| Formula | Space group | System | Theory | Remark | Result | lab value |
|---|---|---|---|---|---|---|
| tetragonal scheelite BiVO4 | I41/a | - | DFT-HSE06 | - | mean atomic volume 13 Å³ per atom | BiVO4 (Pbcn): volume 13.44 Å³/atom (diffraction) |
| RuIrAu2 | I-4m2 | - | DFT-r2SCAN | - | mass density 18.41 g cm⁻³; mean NN distance 2.798 angstrom; a 3.957 angstrom; c-axis length 7.915 angstrom; mean distance between the iridium site and the 12 closest atoms 2.798 angstrom | - |
| tetragonal PtRhCuAl | P42/mmc | - | DFT-PBEsol | - | resistivity ρ at 300 K 10 μΩ cm | - |
| SiGe | Fmmm | at 1 GPa | DFT (LDA) | - | mean atomic volume 22 Å³ per atom | - |
| tetragonal MoNb2W3 | P4/mmm | - | HISS+SOC | - | calculated bandgap energy 0.0 eV | - |
| triclinic Te2O3F2 | P-1 | (001) plane strained biaxially by +2% | PET-MAD-S 1.6+D3(BJ) (machine-learned potential) | - | mean atomic volume 15 Å³ per atom | - |
| BeO | P42/mnm | - | DFT-PBEsol | - | mean atomic volume 7 Å³ per atom | volume 6.97 Å³/atom (diffraction) |
| tetragonal K2Ba2BiSb | P-4m2 | (100) plane strained biaxially by -2.25% | DFT-r2SCAN | - | ΔE vs. the undeformed cell 5.320 meV/atom; half-trace of the in-plane stress tensor (compression negative) -0.806 GPa | - |
| rhombohedral Sr2PdAl | R3m | - | PET-OMat-S (machine-learned potential) | without LO-TO splitting | maximum zone-center phonon frequency (no LO-TO splitting) 269 1/cm | - |
| tetragonal SrCd2Sn2 | I4/mmm | - | DFT-r2SCAN | - | ρλ product along [001] 29.07 10⁻¹⁶ Ω m² | - |
| rhombohedral MgZn3S2Se2 | R-3m | - | DFT-r2SCAN | - | formation energy per atom -0.8 eV/atom | - |
| rhombohedral Hf2CrN | R-3m | - | PET-OMat-S (machine-learned potential) | - | mean atomic volume 15 Å³ per atom | - |
| LuInB2O6 | R-3 | - | DFT-PBEsol | - | mean atomic volume 11 Å³ per atom | - |
| tetragonal CdSnZn2Te4 | I-4 | uniaxial strain ε = -1.5% along [001] | DFT-PBEsol | - | mean atomic volume 33 Å³ per atom | - |
| monoclinic Sr4S2BrCl3 | Cm | - | PET-MAD-S 1.6 (machine-learned potential) | without LO-TO splitting | maximum zone-center phonon frequency (no LO-TO splitting) 239 1/cm | - |
| orthorhombic InAl3P2As2 | Pmm2 | - | WC | - | calculated bandgap energy 1.3 eV | - |
| K3OBr | Pm-3m | - | DFT-r2SCAN | - | mass density 2.522 g cm⁻³; mean NN distance 2.814 angstrom; a 5.197 angstrom; mean distance between the potassium site and the 2 closest atoms 2.598 angstrom | - |
| orthorhombic KCN | Pmmn | - | DFT (LDA) | - | mean atomic volume 20 Å³ per atom | - |
| monoclinic BeMg3Te4 | Cm | uniaxial strain ε = -1.5% along [010] | DFT-r2SCAN | - | a 14.74 angstrom; cell parameter along the b axis 4.324 angstrom; c-axis length 7.764 angstrom; mass density 4.025 g cm⁻³; mean NN distance 2.623 angstrom; shortest Mg–X distance (X in the first shell) 2.743 angstrom | - |
| hexagonal Li10N3Br | P-6m2 | (0001) plane strained biaxially by +2% | DFT-HSE06 | - | calculated bandgap energy 2.5 eV | - |
| orthorhombic Fr2TlIn3Cl6 | Amm2 | - | DFT-r2SCAN | - | effective mass of electrons 0.58 m_e | - |
| BaAu2In2 | I4/mmm | - | DFT-HSE06 | - | calculated bandgap energy 0.0 eV | - |
| rhombohedral Bi2Se3 | R-3m | -4.5% uniaxial strain along [0001], other dimensions held | r2SCAN+D3(BJ) | - | lowest Γ-point phonon frequency excluding acoustic modes (imaginary reported as negative) 44.21 1/cm | - |
| rhombohedral SrAl2P2 | R-3m | - | DFT-PBEsol | - | lowest Γ-point phonon frequency excluding acoustic modes (imaginary reported as negative) 115.7 1/cm | - |